First-principles data

layered α-LiAlO₂, ε_biax = +2.4% in the (0001) plane by DFT-PBEsol => volume per atom 8.4 Å³ per atom [experiment: unstrained LiAlO2 (P41212): volume = 10.52 Å³/atom (diffraction)]
elpasolite Cs₂LiLaCl₆, at p = 1 GPa by DFT-PBEsol => calculated smallest direct gap 4.672 eV
MnFePt₃Ni₃ (space group P4̄m2, tetragonal) by DFT-PBE => volume per atom 13.3 Å³ per atom
Ba₂YZn₄O₈ (space group Cmmm, orthorhombic) by MACE-MPA-0 (machine-learned potential) (remark: without LO-TO splitting) => highest optical phonon frequency at Γ 530 cm-1
hexagonal BaTiS3 (space group P63/mmc), +0.5% uniaxial strain along [1-100] by DFT-PBE => volume per atom 23.5 Å³ per atom [experiment: unstrained BaTiS3 (P63/mmc): volume = 22.92 Å³/atom (diffraction)]
CsNiSO4 (space group Pnma) by PBE+U => volume per atom 19.2 Å³ per atom
BaO2 (space group Pnma), at 1.5 GPa by LAK (remark: doubtful) => electron effective mass 1.79 m₀
VWSi4 (space group Cmmm), +1% uniaxial strain along [100] by PET-OMAD-S (machine-learned potential) => E_strained − E_unstrained 1.555 meV per atom, uniaxial normal stress (compression negative) 3.813 GPa
ScGaSi₂O₇ (space group C2, monoclinic), at p = 5 GPa by DFT-PBEsol => lattice parameter a 6.287 Å, length of lattice vector b 8.195 Å, lattice parameter c 4.610 Å, mass density 4.038 g/cm³, mean nearest-neighbour distance 1.696 Å, shortest bond length from Ga to its first coordination sphere 1.950 Å
MnS₂ (space group Pa3̄, cubic), ISPIN = 1 by DFT (LDA) (remark: doubtful: it includes the strain energy of another functional's geometry) => ΔE vs. FM start 144.5 meV per Mn atom
Ge₃Si₃N₈ (space group Imm2, orthorhombic), +2.25% axial strain along [100] at fixed cross-section by DFT-PBE => uniaxial normal stress (compression negative) 11.66 GPa
Mo₂V₂S₇Se (space group Pm, monoclinic) by r2SCAN+rVV10 => magnetization M 0.15 μB per atom